DFT results

According to PET-OMAD-S (machine-learned potential), trigonal Co2AlSn2 (P-3m1) has a V/N of 15.7 Å³/atom.

Experimentally, C22H17N (C2) has a volume of 9.67 Å³/atom (133 K, diffraction). At the rVV10 level, monoclinic C22H17N (C2) shows a V/N of 9.3 Å³/atom.

In experiments on unstrained InNbO4 (P2/c), the volume is 11.96 Å³/atom (diffraction). According to DFT-PBEsol, monoclinic indium niobate (InNbO4) (P2/c) (-1% biaxial strain in the (001) plane) has a V/N of 11.9 Å³/atom.

According to PET-OMat-S (machine-learned potential), Co4Ge (C2/c) has a V/N of 11.4 Å³/atom.

At the rVV10 level, tetragonal TiCrN (P4/nmm) shows a V/N of 10.6 Å³/atom.

According to rVV10, monoclinic SnMoSSe3 (Pm) has a V/N of 24.3 Å³/atom.

According to SCAN, SnPbMg2Se2Te2 (P3m1) has a V/N of 31.8 Å³/atom.

According to DFT-PBEsol, trigonal Ni7Cu2 (P-31m) (at 12 GPa) has a V/N of 10.1 Å³/atom.

According to r²SCAN+D3(BJ), LiSbO2 (P21/m) has a V/N of 13.8 Å³/atom.

In the lab, unstrained MgCu2SiS4 (Pmn21) shows a volume of 18.83 Å³/atom (293 K, diffraction). According to DFT-HSE06, MgCu2SiS4 (Pmn21) (-1% biaxial strain in the (001) plane) has a V/N of 18.7 Å³/atom.

According to DFT-r2SCAN, monoclinic Al4PAsSb2 (Cm) (+1.5% uniaxial strain along [001]) has a V/N of 25.5 Å³/atom.

At the DFT-PBEsol level, trigonal Zr3TaAl2C2 (P-3m1) shows a V/N of 16.2 Å³/atom.

At the DFT-PBEsol level, rhombohedral BaSrTl2I6 (R3) (+1.5% uniaxial strain along [0001]) shows a V/N of 47.7 Å³/atom.

According to MACE-MPA-0 (machine-learned potential), Ta3WAs4 (Cc) has a V/N of 17.2 Å³/atom.

In experiments on unstrained ZnSe (P63mc), the volume is 22.39 Å³/atom (diffraction). At the PET-MAD-S 1.6 (machine-learned potential) level, wurtzite zinc selenide (-3% uniaxial strain along [11-20]) shows a V/N of 22.5 Å³/atom.

According to MACE-MPA-0 (machine-learned potential), tetragonal Ir3Co (I4/mmm) has a V/N of 13.7 Å³/atom.